Calculated properties

Task: estimate the DFT-LDA result for a two-dimensional structure of CuNiO4.
Answer: density of states within about 0.2 eV of the Fermi energy 0.654 states/eV per atom and maximum local spin moment 0.000 μB

Task: estimate the GW (G0W0@PBE) result for MoSeTe (P-3m1).
Answer: calculated minimum direct energy gap 1.534 eV

Task: estimate the DFT (PBE) result for MgCu4Sn (F-43m).
Answer: formation enthalpy -0.13 eV per atom

Task: estimate the DFT (PBEsol) result for LiInPI (R3m) (pressure: 1 GPa).
Answer: ΔV/V -3.301 %

Q: What does HSE06 hybrid DFT give for cubic double perovskite Ba2BiTaO6 (+1.6% biaxial strain parallel to (001))?
A: The calculated minimum direct energy gap is 3.781 eV.
In the lab, Ba2BiTaO6 (R-3) shows a band gap of 3.2 eV (film, 40 nm, optical absorption).

Task: estimate the DFT (PBE) result for Ag3Pt (Pm-3m) (+2.25% biaxial strain parallel to (001)).
Answer: calculated band gap 0.00 eV

Q: What does SCAN give for MgZnGa4O8 (F-43m) (in the MgZnAl4O8 lattice)?
A: The calculated minimum direct energy gap is 4.224 eV.
Measurements on unstrained Zn0.5Mg0.5Ga2O4 (alloy, spinel, Fd-3m) find an optical gap of 4.75 eV (single crystal, pseudo-direct, optical absorption).

Task: estimate the PET-OMat-S (machine-learned potential) result for AuGaS2 (P-3m1).
Answer: mean atomic volume 18.4 Å^3/atom

Task: estimate the PET-OMat-S (machine-learned potential) result for SbSe3 (P4/mmm) (shear strain of +5.4% between the [001] and [100] directions).
Answer: lowest q = 0 optical phonon frequency ν_opt (minus sign if imaginary) 38.35 cm-1

Q: What does optB88-vdW give for ordered In0.5Al0.5N (R-3m) (ε_biax = +1% in the (0001) plane, all other strains zero)?
A: The calculated band gap is 1.36 eV.
Experimentally, In0.5Al0.5N (alloy, wurtzite, P63mc) has an optical gap of 2.56 eV (film, sputtered on sapphire, degenerate n-type 10^20-10^21 cm-3, Burstein-Moss shifted).

Q: What does MACE-MPA-0 (machine-learned potential) give for Li2PtO2 (Immm) (in the Li2NiO2 lattice) (remark: doubtful: it relaxed to a cell whose proportions differ from the given one's by over 8%)?
A: The compression modulus is 126 GPa.

Task: estimate the r2SCAN meta-GGA result for CoNiAl2 (Fm-3m).
Answer: elastic stiffness coefficient c12 120.9 GPa, elastic stiffness coefficient c44 145.0 GPa, maximum local spin moment 1.066 μB, Voigt-Reuss-Hill Poisson ratio ν_VRH 0.231, v_L (polycrystal) 7.302 km s⁻¹ and polycrystalline shear wave velocity 4.316 km s⁻¹

Task: estimate the HSE06@PBE result for Ca2BiTaO6 (I4/m) (in the Pb2BiTaO6 lattice).
Answer: calculated band gap 3.77 eV

Task: estimate the PET-MAD-S 1.6 (machine-learned potential) result for Zn6SSe5 (P3m1).
Answer: compression modulus 63 GPa

Task: estimate the DFT-LDA result for 3R-molybdenum disulfide (R3m).
Answer: mean atomic volume 16.9 Å^3/atom
As measured, it has a volume of 17.61 Å³/atom (diffraction).

Q: What does DFT (PBEsol) give for HfZrSi2O8 (I-4) (+1% strain applied along the [001] axis)?
A: The average Poisson strain is -0.237 %.